DFT results

RhBO3 in P6_322 / GW (G₀W₀@r²SCAN) / calculated E_gap 2.52 eV
Zn3MoN4 in Pmn2_1 / r²SCAN / atomic volume 12.1 A^3/atom [observed: volume = 12.33 Å³/atom (295 K, diffraction)]